Calculated properties

formula & space group & system & method & volume [Å³ per atom] & expt. \\
\hline
OPb & Fm3̄m & - & DFT (PBEsol) & 17 & OPb (P4/nmm): volume 19.64 Å³/atom (2 K, diffraction) \\
PdPtSn₄ & P4/mmm & - & mBEEF & 22 & - \\
CrNaS₄Ti & Cm & - & MACE-MPA-0 (machine-learned potential) & 21 & - \\
CdO₃Sn & R3c & - & DFT (r2SCAN) & 12 & - \\
HfIn₃Mg₆Zr₂ & C2/m & - & SevenNet-0 (machine-learned potential) & 22 & - \\
CdHg₂Te₄Zn & P3m1 & - & DFT (r2SCAN) & 34 & - \\
MgPb₂Te₄Zn & R3m & - & r2SCAN+rVV10+SOC & 37 & - \\
Cu₂GeS₃ & Imm2 & uniaxial [010] strain of -1.5% & r2SCAN+SOC & 18 & - \\
BCuS₂ & I4̄2d & +1.5% (100) biaxial strain & r2SCAN-L & 14 & - \\
Bi₂MgSn & I4̄2d & - & DFT (PBEsol) & 37 & - \\
Fe₂Pt & Cmmm & - & DFT (PBEsol) & 13 & - \\
FLaPbS₂ & P4/nmm & - & hybrid DFT (HSE06) & 24 & - \\
IrMoV₂ & P4/mmm & - & r2SCAN+SOC & 14 & - \\
NaS & C2/m & - & DFT (r2SCAN) & 21 & NaS (R-3m): volume 26.23 Å³/atom (diffraction) \\
marcasite-type FeSe₂ & Pnnm & 2 GPa & DFT (r2SCAN) & 16 & FeSe2 (Pnnm) at ambient pressure: volume 16.52 Å³/atom (198 K, diffraction) \\
Ir₃Sc₂Zn & P3̄m1 & - & r2SCAN+SOC & 15 & - \\
AsCa₂Ge₄P₃ & Pm & - & r2SCAN+rVV10+SOC & 21 & - \\
Ni₂PdSn₄ & R3̄m & 4 GPa & MACE-MPA-0 (machine-learned potential) & 19 & - \\
L12 NiAu3 & Pm-3m & - & MACE-MPA-0 (machine-learned potential) & 16 & - \\
Ti6Al2C & P-62m & - & MACE-MPA-0 (machine-learned potential) & 15 & - \\
SnGeSe4 & C2 & - & DFT (PBEsol) & 29 & - \\
Cd₂HgSTe₂ & P3m1 & - & PBEsol+D3(BJ) & 30 & - \\
BaLaZn4 & P6/mmm & - & HSE12 & 26 & - \\
Au₂Br₄CsRb₅ & C2/m & -0.5% (001) biaxial strain & PET-OMAD-S (machine-learned potential) & 41 & - \\